Experimentally, Pt (Fm-3m) has a volume of 15.09 Å³/atom (diffraction). When platinum is calculated with PBEsol, the volume is 15.0 Å³/atom.
When AuAlS2 (R-3m) (+1% biaxial strain in the (0001) plane) is calculated with PBEsol, the volume is 19.4 Å³/atom.
We ran PBEsol on Cd3 Mg1 S1 Te3 (P3m1) and found that its elastic constant C13 is 29.52 GPa, its elastic constant C33 is 69.37 GPa, its elastic constant C44 is 11.77 GPa, its Poisson's ratio (Hill average) is 0.352, its longitudinal speed of sound in a polycrystal is 3.435 km/s and its transverse speed of sound in a polycrystal is 1.640 km/s.
When Co4 Fe1 Mn1 (P6/mmm) is calculated with PBEsol (remark: doubtful), the magnetic moment is 0.65 μB/atom.
In the lab, unstrained CuInSe2 (I-42d) shows a highest zone-centre phonon of 212 cm⁻¹ (unpolarised far-infrared reflectivity). We ran PBEsol on chalcopyrite copper indium diselenide (ε_[110] = -1.6%, uniaxial) (remark: without LO-TO splitting) and found that its highest zone-center phonon is 214 cm-1.
When Be1 Cd3 S4 (P-43m) is calculated with HSE06, the calculated band gap is 2.79 eV.
In the lab, ZnGeAs2 (I-42d) at ambient pressure shows a volume of 22.40 Å³/atom (diffraction). We ran PBEsol on chalcopyrite zinc germanium arsenide (pressurized to 2 GPa) and found that its volume is 21.8 Å³/atom.
When Cd2 Cl4 I2 Mn1 (C2/m) is calculated with LDA, the magnetic moment is 0.56 μB/atom.
When Cu2 V3 (I4/mmm) is calculated with WC, the density of states within about 0.2 eV of the Fermi level is 0.756 states/eV per atom.
We ran PET-MAD-S 1.6 (machine-learned potential) on Al6 As1 In1 P6 (R3m) and found that its formation energy is -0.65 eV/atom.
We ran HSE06 on Au1 Br1 Rb2 (R-3m) (cell parameters taken from Rb2AuCl) and found that its calculated smallest direct gap is 3.556 eV.
We ran HSE06 on Al2 Ga1 Ge1 La2 (Amm2) and found that its density of states within about 0.4 eV of the Fermi level is 0.359 states/eV per atom.
We ran PET-OMAD-S (machine-learned potential) on MgCdZn2S4 (Amm2) and found that its volume is 22.4 Å³/atom.
When Al1 In1 O7 Si2 (C2) is calculated with SevenNet-l3i5 (machine-learned potential), the volume is 11.0 Å³/atom.
We ran PBEsol on As1 K1 Na1 Rb1 (F-43m) and found that its density of states within about 0.2 eV of the Fermi level is 0.957 states/eV per atom and its mean Fermi velocity is 0.766 10⁵ m/s.
We ran PBEsol on Au1 Hf4 Rh1 (P4/mmm) and found that its bulk modulus is 152 GPa.
We ran PBEsol on ScZn2 (P6/mmm) and found that its lowest optical phonon at the zone centre (negative if imaginary) is 115.3 cm⁻¹.
When aluminum tetraoxycarbide (Cmc2_1) (under biaxial strain of +0.5% in the (001) plane) is calculated with HSE06, the calculated smallest direct gap is 5.313 eV.
We ran PET-MAD-S 1.6 (machine-learned potential) on As4 Ca1 La1 Mg4 (C2/m) and found that its bulk modulus is 56 GPa.
We ran r2SCAN on VNi5 (Cmmm) and found that its formation energy is -0.13 eV/atom.
We ran LDA (VWN) on Li1 S1 Sc1 Te1 (P3m1) and found that its hole mass (harmonic mean over directions) is 0.297 m_e.
We ran AFQMC on cesium pentafluoroaluminate (P4/mmm) and found that its cohesive energy is 4.675 eV/atom.
We ran LDA (VWN) on Bi4 S7 Sn1 (P-3m1) (ε_[11-20] = +1.2%, uniaxial) and found that its calculated band gap is 0.45 eV.
We ran rVV10 on Pt1 S3 Se1 Sn1 (Cm) and found that its lowest optical phonon at the zone centre (negative if imaginary) is 84.73 cm⁻¹.
We ran PET-OMat-S (machine-learned potential) on Ag2 Al7 Cu2 In1 (Fmm2) and found that its shear modulus (Hill average) is 30.70 GPa, its Young's modulus (Hill average) is 81.53 GPa, its highest zone-centre vibration of the computed cell is 296.4 cm⁻¹, its energy of mixing from AgCuIn4 and AgCuAl4 in the P4/mmm structure is 25.53 meV/atom, its Poisson's ratio (Hill average) is 0.328 and its longitudinal speed of sound in a polycrystal is 4.925 km/s.
When Cd1 Pb1 Se2 (P4/mmm) is calculated with LDA, the density of states within about 0.4 eV of the Fermi level is 0.212 states/eV per atom.
When Al4 As2 P1 Sb1 (I-4) is calculated with PET-OMAD-S (machine-learned potential), the elastic constant C44 is 46.57 GPa, the Poisson's ratio (Hill average) is 0.271, the Vickers hardness (empirical estimate) is 5.382 GPa, the longitudinal speed of sound in a polycrystal is 5.606 km/s, the transverse speed of sound in a polycrystal is 3.144 km/s and the elastic Debye temperature is 363.0 K.
We ran HSE06 on Al4 Co2 Mn1 (R-3m) (remark: not the ground state) and found that its transverse speed of sound in a polycrystal is 4.100 km/s and its elastic Debye temperature is 571.6 K.
When Mo1 V5 (P-3m1) (under biaxial strain of +2.4% in the (0001) plane) is calculated with r2SCAN+D3(BJ)-ATM (remark: doubtful), the energy relative to the unstrained cell is 4.770 meV/atom.
When silver cadmium iodide (P-42m) is calculated with PBEsol, the elastic Debye temperature is 107.3 K.
We ran HSE06 on RbAgSb2S4 (C2) (on the lattice of RbKSb2S4) (remark: doubtful: a control may not isolate what it is meant to, or may not be quite as described) and found that its calculated band gap is 2.26 eV.
We ran PBEsol on Cd1 F2 I2 Rb2 (I4/mmm) (remark: without LO-TO splitting) and found that its highest zone-center phonon is 201 cm-1.